Calculations on MnTaAsO2 [Cmcm] with DFT (r2SCAN) yield a density of 7.54 g/cm³, an energy above competing phases of 121 meV/atom, a cohesive energy of 5.76 eV/atom and a states at Fermi level of 0.03 per eV per atom. With hybrid DFT (HSE06), we obtain for BaGeH3 [C2/m] a theoretical band gap of 1.53 eV. Calculations on Cs2TaI7 [Fm-3m] with hybrid DFT (HSE06) yield a theoretical least direct gap of 0.75 eV. With DFT (r2SCAN), we obtain for V2Zn4O [P-3m1] a theoretical band gap of 0.00 eV. With DFT (r2SCAN), we obtain for V2O5 [C2] a density of 4.18 g/cm³, an energy above competing phases of 78 meV/atom and a cohesive energy of 5.76 eV/atom. Measurements on V2O5 (Pmmn) find a cohesive energy of 5.56 eV per atom. Measurements on V2O5 (orthorhombic, Pmmn) find a density of 3.35 g/cm³. Calculations on PbRuO3 [Imma] with DFT (r2SCAN) yield a density of 9.56 g/cm³, an energy above competing phases of 101 meV/atom, a cohesive energy of 4.66 eV/atom and a states at Fermi level of 0.30 per eV per atom. With r2SCAN+rVV10, we obtain for RbPt2Se3 [R-3m] a theoretical band gap of 1.12 eV. With DFT (r2SCAN), we obtain for Rb3Pd2H3 [I4/mmm] a density of 4.28 g/cm³, an energy above competing phases of 31 meV/atom and a cohesive energy of 2.43 eV/atom. With r2SCAN+rVV10, we obtain for elpasolite Cs2NaInCl6 a net moment of 0.00 μB/atom. Calculations on NaCeIO6 [P312] with DFT (r2SCAN) yield a volume of 15.2 Å³/atom. Calculations on RbHoS2 [R-3m] with r2SCAN+rVV10 (remark: 4f moments left out) yield a net moment of 0.00 μB/atom. With r2SCAN+U, we obtain for LiDy4CoO8 [C2/m] (remark: 4f moments left out) a net moment of 0.00 μB/atom. Calculations on HfIr2Pt [P4/mmm] with DFT (PBE) yield a shear modulus of 157 GPa and a Young's modulus of 393 GPa. Calculations on Mn3B4 [Immm] with DFT (PBE) yield a volume of 8.0 Å³/atom. Experimentally, Mn3B4 (Immm) has a volume of 8.24 Å³/atom (diffraction). Calculations on Th3ON2Te3 [P-4m2] with r2SCAN+rVV10 yield a net moment of 0.00 μB/atom. With r2SCAN+rVV10, we obtain for Cu3PtTe2I3 [P-3m1] a density of 7.01 g/cm³, an energy above competing phases of 1 meV/atom and a cohesive energy of 3.37 eV/atom. With r2SCAN, Reuss's bound at 300 K, we obtain for Rb2CN2 [C2/m] a Reuss bulk modulus at 300 K by r2SCAN of 26 GPa. With DFT (r2SCAN), we obtain for NaGeAsO5 [C2/c] a volume of 10.8 Å³/atom. Calculations on CuI [P4/nmm] with hybrid DFT (HSE06) yield a theoretical least direct gap of 2.86 eV. Measurements on CuI (sphalerite, F-43m) find a band gap of 2.95 eV (298 K, direct). With r2SCAN+U, we obtain for CoCrO(PO4) [P4122] a theoretical band gap of 2.43 eV. With PBEsol+DMFT at 600 K with a fixed double counting, paramagnetic, we obtain for CoGeO4 [Cmmm] (double counting: fixed, kelvin: 600) a paramagnet's gap by DMFT of 0.0 eV, a mass enhancement by DMFT of 2.7, an electronic heat capacity coefficient γ by DMFT, per formula unit of 26.2 mJ/(mol K²), a paramagnet's largest lasting local moment along one axis by DMFT of 0.8 μB and a largest instantaneous local moment along one axis by DMFT of 1.52 μB. With a test of r2SCAN's magnetic order (no splitting calculated), we obtain for K6Fe2O5 [Cm] a mean altermagnetic splitting in HSE06 of 0.000 eV. Calculations on K2CuTaS4 [C2] with an optimally tuned hybrid with spin-orbit coupling yield a theoretical band gap of 4.03 eV. With DFT (r2SCAN), we obtain for BaRh2Ge2 [I4/mmm] a volume of 21.4 Å³/atom. With DFT (PBE), we obtain for HfMoSi [P-62m] an energy of formation of -0.62 eV/atom. Calculations on LiSc2Ag [P4/nmm] with DFT (PBE) yield a volume of 20.5 Å³/atom. Calculations on K2Hg3Ge2S8 [C2] with DFT (PBE) yield a density of 4.27 g/cm³, an energy above competing phases of -16 meV/atom and a cohesive energy of 2.83 eV/atom. Measurements on K2Hg3Ge2S8 (orthorhombic, Aea2) find a density of 4.674 g/cm³ (calculated from X-ray cell). With r2SCAN+rVV10, we obtain for Co2TeS [Pmmn] a largest atomic moment of 1.60 μB, a magnetisation of 0.00 T, a size of the spin polarisation at Fermi level of 0.0 % and a lead of parallel spins over the best other order of -8.2 meV per magnetic atom. Calculations on NaBaAu [P-62m] with DFT (PBE) yield an energy of formation of -0.50 eV/atom. Calculations on SrLu2O4 [P2/m] with DFT (r2SCAN) yield a density of 7.34 g/cm³, an energy above competing phases of 154 meV/atom and a cohesive energy of 6.56 eV/atom. Calculations on TiPdAs [P-62m] with DFT (r2SCAN) yield a volume of 15.8 Å³/atom. Calculations on Al3RhO6 [R-3] with DFT (r2SCAN) yield a volume of 9.0 Å³/atom.